Calculated properties

compound; symmetry; experiment; method; remark; average volume per atom [Å^3/atom]
columbite CaNb₂O₆; -; volume = 12.41 Å³/atom (diffraction); vdW-DF2; -; 13.5
orthorhombic SmAlO₃; -; volume = 10.46 Å³/atom (diffraction); revTPSS; -; 10.5
tetragonal LaC₂; -; volume = 16.95 Å³/atom (diffraction); DFT (LDA); -; 16.1
scheelite-type BaMoO4; I41/a; volume = 16.67 Å³/atom (298 K, diffraction); MS2; -; 16.7
rutile CoF₂; -; volume = 11.69 Å³/atom (diffraction); DFT-r2SCAN; -; 11.6
C15 NdIr₂; -; volume = 18.33 Å³/atom (diffraction); HSEsol; -; 18.0
rhombohedral Sb2Te3; R-3m; volume = 31.24 Å³/atom (diffraction); HSEsol; -; 31.8
A15 Nb₃Ir; -; volume = 16.92 Å³/atom (diffraction); r2SCANh; -; 17.0
KV2O4(IO3)3; Ima2; volume = 15.30 Å³/atom (293 K, diffraction); vdW-DF2; -; 16.4
Au; Fm3̄m; volume = 16.88 Å³/atom (293 K, diffraction); vdW-DF2; -; 20.5
NaNO2; Imm2; volume = 13.00 Å³/atom (30 K, diffraction); vdW-DF-cx; -; 13.7
c-Si; -; volume = 20.02 Å³/atom (300 K, diffraction); DFT-PBEsol; -; 20.1
Cu2O(SO4); C2/m; volume = 11.94 Å³/atom (diffraction); BLYP; -; 13.1
Zn₂SiO₄; R3̄; volume = 12.46 Å³/atom (diffraction); vdW-DF3-opt2; -; 12.6
defect chalcopyrite CdIn₂Te₄; -; volume = 34.10 Å³/atom (diffraction); PBE+D3; -; 34.7
2H-WSe₂; P6₃/mmc; volume = 20.26 Å³/atom (diffraction); B3LYP; it relaxed far from the starting structure; 36.7